Crystal	Symmetry	System	expt.	Theory	Remark	Result
In2AlP2Sb	Imm2	-0.75% equibiaxial strain in (100)	-	PBEsol	-	lowest optical phonon at the zone centre (negative if imaginary) 48.42 cm⁻¹
Sc2Ag5Al	R-3m	-	-	MACE-MPA-0 (machine-learned potential)	-	volume 18 Å³ per atom
HfV	P-6m2	-	-	LDA (VWN)	-	net magnetic moment 0.5 μB per atom
omeiite (OsAs2)	Pnnm	-	-	PBEsol	-	bulk modulus 186 GPa
YGa3O6	R3	-3% equibiaxial strain in (0001)	-	r2SCAN+D3(BJ)-ATM	doubtful	hole mass (harmonic mean over directions) 3.503 m_e
CdFeO2	P4/mmm	-	-	r2SCAN+rVV10	doubtful: it includes the strain energy of another functional's geometry	formation energy -1.2 eV per atom
Li2TaNbO6	R-3	-	-	HSEsol	-	calculated band gap 4.2 eV
NiCdSb3	I4mm	-	-	PBE	doubtful	density of states within about 0.2 eV of the Fermi level 0.605 states/eV per atom
IrRu3	Pm-3m	-	-	PBE+D3(BJ)	-	formation energy 0.0 eV per atom
HfMoN2	P-6	+2% uniaxial strain along [0001]	-	PBE	-	mean transverse strain -0.395 %
Al3PAs2	Imm2	on the lattice of Ga3PAs2	-	B3LYP	-	calculated band gap 2.8 eV
Pd3Li	Pm-3m	constrained to the Pd3Sn lattice	-	PET-OMAD-S (machine-learned potential)	-	longitudinal speed of sound in a polycrystal 3.546 km/s; transverse speed of sound in a polycrystal 1.941 km/s; elastic Debye temperature 257.5 K
HfW2Ti5C8	C2/m	-	-	PBE	-	bulk modulus 275 GPa
WMoSe3Te	P3m1	-	-	vdW-DF-cx	-	volume 21 Å³ per atom
Cr2F5	C2/c	-	volume 12.87 Å³/atom (diffraction)	PBEsol	-	volume 13 Å³ per atom
β-Ge3N4	P6_3/m	initially P63/m	-	PBEsol	-	volume 13 Å³ per atom
ZrPtSe4	P2/c	+0.5% biaxial strain in the (100) plane	-	PBE+D3(BJ)	-	longest distance from Pt to its first shell of neighbours 2.614 Å; strain normal to the (100) plane -0.472 %
WMoS3Se	P3m1	+0.5% equibiaxial strain in (0001)	-	PBE+D3(BJ)	-	strain normal to the (0001) plane -0.169 %
SnZnO2	P-6m2	-	-	PBE	-	formation energy -0.9 eV per atom
Pb2GeSSe2	Immm	-	-	PBEsol	-	formation energy -0.4 eV per atom
FeCoB2	P2_1/m	uniaxial [010] strain of +1.5%	-	PBE	-	density of states within about 0.2 eV of the Fermi level 0.656 states/eV per atom; spin polarisation near the Fermi level -68.64 %; largest spin moment on one atom 1.072 μB; energy relative to the unstrained cell 1.501 meV/atom; uniaxial stress, positive in tension 4.096 GPa
BaCu2S3	Cmcm	-	-	PET-OMat-S (machine-learned potential)	-	formation energy -0.8 eV per atom
MgO	-	+1.2% equibiaxial strain in (111)	unstrained MgO (Fm-3m): electronic permittivity 3 (square of refractive index), refractive index 1.7 (infrared material)	PBE	-	mean electronic relative permittivity 3.192; long-wavelength refractive index (mean over directions) 1.787; birefringence (extraordinary less ordinary index) -0.006
ordered AlSe0.5S0.5	-	ultrathin sheet, -2% equibiaxial in-plane strain	-	PBEsol	doubtful	mean electron effective mass 0.50 electron masses